Simulation summary

formula & symmetry & observed & theory & mean atomic volume [Å^3/atom] \\
\hline
C & Fd-3m & volume 5.67 Å³/atom (303 K, diffraction) & r2SCAN+rVV10 & 6 \\
Li₄Y₃VO₈ & C2 & - & r2SCAN+U & 12 \\
Ti₄AlC₃ & P6₃/mmc & - & r2SCAN meta-GGA & 12 \\
Fe₄Al₃ & I4/mmm & - & r2SCAN meta-GGA & 13 \\
Magnéli phase V₅O₉ & - & volume 10.09 Å³/atom (diffraction) & r2SCAN+U & 10 \\
Zn2GeSiAs4 & I-4 & - & r2SCAN meta-GGA & 22 \\
Mn₅CuGa₄ & P4/mmm & - & r2SCAN meta-GGA & 14 \\
BaIn2P2 & P21/m & volume 26.92 Å³/atom (90 K, diffraction) & r2SCAN+rVV10 & 27 \\